First-principles data

Within PET-MAD-S 1.6 (machine-learned potential), the (100) surface of TaVO5 (Pmn21) (3.8 Å film) is found to have an E_surf of 0.56 J m-2. The (11-20) surface of ScInO3 (R3c) (5.4 Å film) was studied in DFT (r2SCAN), where its E_surf equals 1.52 J m-2. Within DFT-LDA, the (100) surface of Pd2InAs (Pmn21) (7.1 Å film) is found to have an E_surf of 1.28 J m-2. In4GaAs5 (Imm2) was studied in DFT (PBE), where its Debye temperature from elastic wave velocities equals 246.9 K. Within DFT (PBEsol), the (11-20) surface of NiPt (R-3m) (8.0 Å film) is found to have a net magnetization of 0.57 μB/atom. Within DFT (PBE), CsGeBr2Cl (Cm) is found to have a formation energy referenced to the R3m phases of CsGeCl3 and CsGeBr3 of 1.006 meV/atom. A (110)-oriented surface of B2 CoSi (9.7 Å thin film) was studied in vdW-DF, where its net magnetization equals 0.18 μB/atom. Tin substituting for titanium (Sn_Ti) in pyrochlore Ti2La2O7 (Fd-3m, cubic) (on 1 of 8 sublattice sites) was studied in DFT (r2SCAN), where its unit cell dimension a equals 10.47 angstrom, its average bond length at the dopant site (6 nearest neighbors) equals 2.073 angstrom and its volumetric strain based on volume per atom equals 1.102 %. Within PBE+D3(BJ), an ultrathin sheet of rhombohedral In2SeS (R3m, rhombohedral) (3-layer-thick film) is found to have a theoretical band gap Eg of 0.92 eV. trigonal ZnMgSe2 (P3m1, trigonal) was studied in PET-MAD-S 1.6 (machine-learned potential), where its V/N equals 24.5 A^3/atom. Within DFT (r2SCAN), magnesium substituting for germanium (Mg_Ge) in rhombohedral SiGe (R-3m, rhombohedral) (on 1 of 14 sublattice sites) is found to have a unit cell dimension a of 3.918 angstrom, a unit-cell parameter c of 19.57 angstrom, an average bond length at the dopant site (4 nearest neighbors) of 2.550 angstrom and a volumetric strain based on volume per atom of 1.390 %. When NbAs2 (C2/m) is measured, the band gap is 0 eV (a metal, no gap). Within hybrid DFT (HSE06), monoclinic NbAs2 (C2/m, monoclinic) is found to have a theoretical band gap Eg of 0.00 eV. Within rev-vdW-DF2, tin substituting for chromium (Sn_Cr) (site 1 of 2) in rhombohedral GeCr2SiTe6 (R3, rhombohedral) (on 1 of 6 sublattice sites) is found to have a substitution energy of 0.09 eV. Tin substituting for antimony (Sn_Sb) (site 3 of 4) in triclinic Ge2Sb4SeTe7 (P1, triclinic) (on 1 of 8 sublattice sites) was studied in optB88-vdW (remark: doubtful: it includes the strain energy of another functional's geometry), where its substitution energy equals -0.32 eV. monoclinic PbSi2N4 (Pm, monoclinic) was studied in DFT (PBEsol), where its average distance between Pb and its 4 nearest neighbours equals 2.121 angstrom. rhombohedral SnMg2GeO6 (R3, rhombohedral) was studied in AM05, where its theoretical width of the largest electronic gap close to EF equals 2.984 eV and its theoretical energy gap between occupied and unoccupied states equals 2.984 eV. rhombohedral AlGaIn2O6 (R3, rhombohedral) was studied in MACE-MPA-0 (machine-learned potential), where its E_form equals -2.11 eV atom⁻¹. An ultrathin sheet of monoclinic Bi4Se3Te3 (P2/m, monoclinic) (2-layer-thick film) was studied in PBE+D3(BJ), where its theoretical minimum direct energy gap equals 0.554 eV. Within PBE+D3(BJ), a (001)-oriented surface of diamond-cubic Ge (hydrogen-terminated film, 5.7 Å thick) is found to have an electron affinity χ of 3.28 eV. An ultrathin sheet of orthorhombic Sn3PbO4 (Amm2, orthorhombic) (1-layer) was studied in DFT-LDA, where its energy of cleavage equals 0.57 J m-2. Within hybrid DFT (HSE06), an ultrathin sheet of SnZrSe4 (remark: doubtful: the step to a band edge, which was taken from another method's bands, may not hold here) is found to have a work function of 6.13 eV. Within PBE+D3, a neutral iodine-on-mercury antisite defect (I_Hg) in monoclinic HgMgI4 (P2_1/m, monoclinic) (supercell size: 24 atoms) is found to have a highest spin magnetic moment among all atomic sites of 0.296 μB. Within DFT-LDA, a (001)-oriented surface of C49-TiSi2 (7.2 Å thin film) (remark: doubtful) is found to have a near-Fermi-level density of states (DOS, window half-width ≈ 0.2 eV) of 0.463 states/eV per atom. Within PW91, a neutral silicon-on-carbon antisite defect (Si_C) in cubic Si4Ge3C (P-43m, cubic) (32-atom supercell, referenced to the pure elements) (remark: doubtful: it includes the strain energy of another functional's geometry) is found to have a formation enthalpy of -1.70 eV.